Simulation summary

r2SCAN gives La1 Na1 O6 Zr2 [P4/mmm] (in the unit cell of NaLaTi2O6) (remark: doubtful) an orientationally averaged effective hole mass (harmonic average) of 0.752 mₑ.
When Ge1 Pd1 (Pnma) is measured, the volume is 15.75 Å³/atom (diffraction). PET-OMAD-S (machine-learned potential) gives Ge1 Pd1 [P63/mmc] an atomic volume of 16.5 Å³ per atom.
Experimentally, Mo0.25W0.75S2 (alloy, P63/mmc) has a band gap of 2.27 eV (1 layer, 300 K, scanning tunnelling spectroscopy). PBE0@PBE predicts that W3MoS8 [P-6m2] (-4.5% biaxial strain in the (0001) plane) has a calculated min. direct gap of 3.288 eV.
PBEsol gives Al2 N3 Sc1 [P63mc] a static relative permittivity of 10.8.
r2SCAN predicts that an atomically thin sheet of S5 Se1 Zr3 has an E_vac − E_CBM of 5.19 eV.
PBEsol predicts that Cd1 O7 V2 Zn1 [C2] (C2 atomic arrangement with 33% mixed pairs) has a theoretical density of 4.512 g cm⁻³, an average distance from each atom to its closest neighbor of 1.781 Å, an a of 10.46 Å, a lattice parameter b of 8.860 Å, a unit-cell parameter c of 6.772 Å and an angle between the a and c axes of the conventional cell of 113.3 deg.
PBEsol gives Ge1 Hf1 Ni1 [F-43m] (ε_biax = -1% in the (001) plane) a lowest q = 0 optical phonon frequency ν_opt (minus sign if imaginary) of 195.6 cm⁻¹.
RPBE predicts that InGaAsBi [Pmm2] has a G_VRH of 20.01 GPa and a Young's modulus (Voigt–Reuss–Hill average) of 50.90 GPa.